{"compound": "Cs2AgAuCl2F4", "space_group": "Fmmm", "method": "HSE06 hybrid DFT", "remark": "doubtful: two programs disagree under PBEsol", "calculated electronic band gap [eV]": 1.5}
{"compound": "CoPd3", "space_group": "C2/m", "method": "GGA-PBEsol", "net spin moment [μ_B/atom]": 0.7, "measured": "CoPd3 (alloy, Fm-3m): saturation moment per atom = 0.85 μB (magnetic induction)"}
{"compound": "Sr2PtZn", "space_group": "P21/m", "method": "MACE-MPA-0 (machine-learned potential)", "E_f [eV per atom]": -0.6}
{"compound": "ditantalum silicide (Ta2Si)", "space_group": "I4/mcm", "system": "In(Si) defect, site fraction 1/8", "method": "AM05", "DOS within ~0.4 eV of EF [states/eV per atom]": 0.603}
{"compound": "Ni8Al", "space_group": "I4/mmm", "system": "(001)-oriented surface, 3.5 Å thick film", "method": "PBEsol+SOC", "net spin moment [μ_B/atom]": 0.5}
{"compound": "SrNi2Sb2", "space_group": "P4/nmm", "system": "(100)-oriented surface, 6.7 Å thick film", "method": "r2SCAN meta-GGA", "mean nearest-neighbour distance [Å]": 2.651, "height difference between the highest and lowest nuclei in the film [Å]": 4.979, "shortest interatomic distance d_min [Å]": 2.439}
{"compound": "Pb3Se2Te", "space_group": "P-3m1", "system": "(11-20)-oriented surface, 8.8 Å thick film", "method": "vdW-DF2", "electron affinity (EA) [eV]": 4.1}
{"compound": "orthorhombic SrSnO3", "space_group": "Pnma", "system": "Ba substituting for Sr, 1 in 8", "method": "HISS", "remark": "doubtful: the cell isn't fully relaxed", "calculated largest gap near EF [eV]": 4.733, "calculated ε(lowest unoccupied) − ε(highest occupied) [eV]": 4.733, "measured": "undoped SrSnO3 (Pnma): band gap = 4.16 eV"}
{"compound": "Ti5In3", "space_group": "Cmmm", "system": "In(i)^{0} defect, 32-atom simulation cell", "method": "rMS-RPBEl", "DOS within ~0.4 eV of EF [states/eV per atom]": 1.091}
{"compound": "SrCaAg2", "space_group": "P4/mmm", "system": "Sc(Sr) defect, site fraction 1/8", "method": "HSE06 hybrid DFT", "substitution energy E_sub [eV]": 0.5}
{"compound": "In3Ga2AlAs6", "space_group": "P2", "system": "Mg(In) defect (site 2 of 2), site fraction 1/6", "method": "r2SCAN meta-GGA", "calculated largest gap near EF [eV]": 0.709, "calculated ε(lowest unoccupied) − ε(highest occupied) [eV]": 0.000}
{"compound": "K2NbSnO6", "space_group": "Fm-3m", "system": "Nb(Sn)^{0} defect, 40-atom simulation cell", "method": "r2SCAN meta-GGA", "mean outward NN displacement Δr around the defect [Å]": -0.059, "maximum atomic displacement in the host lattice [Å]": 0.059}
{"compound": "Cd2Zn5S6Te", "space_group": "R3m", "system": "Vac(Zn)^{0} defect (site 2 of 5), 42-atom simulation cell", "method": "r2SCAN+D4", "remark": "doubtful: the moment doesn't fit the electron count, so bands are partly filled on this k-mesh", "total spin moment ms of the cell [Bohr magnetons]": 1, "maximum local spin moment [Bohr magnetons]": 0.252}
{"compound": "stannite Cu2ZnSiTe4", "method": "GW (G0W0@r2SCAN)", "calculated largest gap near EF [eV]": 0.707, "calculated ε(lowest unoccupied) − ε(highest occupied) [eV]": 0.707, "measured": "band gap = 1.47 eV (stannite, 300 K, direct)"}
{"compound": "TiWRu3Co3", "space_group": "P-4m2", "system": "Zr(Ti) defect, site fraction 1/4", "method": "GGA-PBEsol", "DOS within ~0.4 eV of EF [states/eV per atom]": 1.105}
{"compound": "TiW2NbO8", "system": "(010) film, about 10 Å thick (on the ordered crystal's own axes), with Se for the outermost O", "method": "HSE06 hybrid DFT", "work function φ [eV]": 4.6}